DFT results

At the HSE06+D3 level, Sc2H2IBr3 (P3m1) shows a computed band gap of 3.10 eV.

At the DFT (r2SCAN) level, Ag<sub>2</sub>LiAsSe<sub>4</sub> (I-4, No. 82) (remark: without LO-TO splitting) shows a top optical phonon of 348 cm⁻¹.

At the HSE06+D3(BJ) level, the silver gold sulfide AgAuS<sub>2</sub> (C2/m, No. 12) (uniaxially strained by +2% along [100]) shows a volume of 19.9 Å³ per atom.

At the DFT-PBEsol level, In2Te (P-3m1) shows an elastic Debye temperature of 169.7 K.

At the DFT-PBEsol level, CsRbZn<sub>2</sub>Bi<sub>2</sub> intermetallic (P4mm, No. 99) shows an elastic constant C33 of 19.47 GPa, an elastic constant C44 of 6.52 GPa, a Poisson's ratio (Hill average) of 0.254, a longitudinal speed of sound in a polycrystal of 2.174 km/s, a transverse speed of sound in a polycrystal of 1.249 km/s and an elastic Debye temperature of 128.0 K.

According to hybrid DFT (HSE06), VGa intermetallic (Cmcm, No. 63) (constrained to the TaGa lattice) has a computed band gap of 0.00 eV. In the lab, unstrained VGa (phase not stated) shows a band gap of 0 eV (a metal, no gap).

According to vdW-DF3-opt2, Cu<sub>3</sub>Al intermetallic (P6<sub>3</sub>/mmc, No. 194) has a density of states within about 0.2 eV of the Fermi level of 0.316 states/eV per atom.

At the DFT-PBEsol level, Rb (Fddd) shows a volume of 90.2 Å³ per atom. Experiment gives Rb (Im-3m) a volume of 87.10 Å³/atom (5 K, diffraction).

According to MS-B86bl, K<sub>4</sub>SSe (P4/mmm, No. 123) has an energy of formation of -1.09 eV per atom.

According to hybrid DFT (HSE06), the tantalum niobium silicide Ta<sub>2</sub>NbSi (Ama2, No. 40) ((010) in-plane biaxial strain of -0.5%) has a volume of 16.5 Å³ per atom.

According to r2SCAN+rVV10, Mo<sub>2</sub>S<sub>2</sub>SeTe (Cm, No. 8) ((100) in-plane biaxial strain of -1%) has a computed band gap of 0.79 eV.

According to DFT-PBEsol, Ti<sub>2</sub>Zn<sub>3</sub>Ga intermetallic (Pmm2, No. 25) (constrained to the Zr<sub>2</sub>Zn<sub>3</sub>Ga lattice) has a density of states within about 0.2 eV of the Fermi level of 0.707 states/eV per atom, a Drude plasma energy (mean over directions) of 3.012 eV and a resistivity times mean free path, ρλ (mean over directions) of 16.34 10⁻¹⁶ Ω m².